DFT results

Within DFT (PBE), an isolated sheet of SnW2S5Se is found to have a computed VBM–CBM gap of 0.00 eV. Within HSE06@PBE, NbY3O7 (space group Cmmm, No. 65) (at 20 GPa) is found to have a computed VBM–CBM gap of 4.72 eV. Within DFT (PBEsol), a sheet of BiSbSe2Te is found to have a computed VBM–CBM gap of 0.83 eV. Bi4Ni3 (space group C2/m, No. 12) was studied in DFT (PBE), where its computed VBM–CBM gap equals 0.00 eV. Within rVV10, Bi6TeSe5 (space group P3m1) is found to have a computed VBM–CBM gap of 0.00 eV. PbSc2B2O7 (space group R32) (+2% uniaxial strain along [0001], other dimensions held) was studied in WC, where its computed VBM–CBM gap equals 3.97 eV. Pt2CdZn (space group P4/mmm) was studied in DFT (PBE), where its computed VBM–CBM gap equals 0.00 eV. Within DFT (PBEsol), Ta2PbBa3O9 (space group P6_3/mmc, No. 194) is found to have a computed VBM–CBM gap of 2.91 eV. antimony sulfoiodide (SbSI) (space group P2_1/m, No. 11) (-1.5% uniaxial strain along [100]) was studied in GW (G0W0 from PBE) (remark: doubtful: the cells may differ in a second way, such as a distortion that only some of them made, so their differences needn't come from the stated change), where its computed VBM–CBM gap equals 1.95 eV. As measured, unstrained SbSI (phase not stated) has a band gap of 1.8 eV (indirect, microrods). Within DFT-LDA, zinc-blende CdTe (space group F-43m) is found to have a computed VBM–CBM gap of 0.70 eV. Measurements on it find a band gap of 1.5 eV (bulk). Within DFT (r2SCAN), ε-FeSi (space group P213) (at 12 GPa) is found to have a computed VBM–CBM gap of 0.31 eV. Measurements on FeSi (B20 cubic chiral, P213) at ambient pressure find a band gap of 0.06 eV (single crystal, electrical resistivity). Within DFT (r2SCAN), Hf2SrBaO6 (space group Imm2, No. 44) is found to have a computed VBM–CBM gap of 4.44 eV. Within HSE06@PBE, AlGaN2 (space group P3m1, No. 156) (+3.6% uniaxial strain along [1-100], other dimensions held) is found to have a computed VBM–CBM gap of 3.53 eV. Cd4ZnTe5 (space group Imm2) (-3% biaxial strain in the (001) plane, other dimensions held) was studied in HSE06@PBE, where its computed VBM–CBM gap equals 1.61 eV. Experiment gives Cd0.8Zn0.2Te (alloy, F-43m) an optical gap of 1.57 eV (300 K, transmission cut-on energy, optical transmission). chalcopyrite silver aluminium selenide (-1.5% biaxial strain in the (110) plane) was studied in PBE+D3(BJ), where its computed VBM–CBM gap equals 1.28 eV. When unstrained AgAlSe2 (I-42d) is measured, the band gap is 2.7 eV (powder, diffuse reflectance). Within HSE06@PBE, Zr3Si3N8 (space group C2) is found to have a computed VBM–CBM gap of 2.83 eV. beta-cristobalite SiO2 (space group I-42d) was studied in WC, where its computed VBM–CBM gap equals 6.59 eV. Experiment gives SiO2 (hexagonal, P3121) a band gap of 8.9 eV (direct). Within DFT (PBE), scandium niobate (ScNbO4) (space group P-4m2, No. 115) (at 10 GPa) is found to have a computed VBM–CBM gap of 1.88 eV. When ScNbO4 (monoclinic wolframite-type, P2/c) at ambient pressure is measured, the band gap is 4.8 eV (powder, UV-vis diffuse reflectance). Within DFT (r2SCAN), SnZrPb2O6 (space group Cm, No. 8) is found to have a computed VBM–CBM gap of 3.03 eV. Sn4Pb2SSe5 (space group Cm, No. 8) was studied in PW91, where its computed VBM–CBM gap equals 0.21 eV. Within DFT (PBE), Pb2Zn2Ca (space group P4/nmm, No. 129) is found to have a computed VBM–CBM gap of 0.00 eV. NbTaLi2O6 (space group Amm2, No. 38) (+1.5% biaxial strain in the (100) plane) was studied in HSE06@PBE, where its computed VBM–CBM gap equals 5.45 eV. boron nitride (BN) (space group P-6m2, No. 187) (+1% biaxial strain in the (0001) plane) was studied in DFT-LDA, where its computed VBM–CBM gap equals 4.10 eV. Measurements on unstrained BN (P-6m2) find an optical gap of 6.04 eV (deep-UV cryogenic micro-photoluminescence of the exciton). Within DFT (r2SCAN), Mn2PdCo3 (space group P3m1, No. 156) (+6.75% shear strain between [0001] and [11-20]) is found to have a computed VBM–CBM gap of 0.00 eV.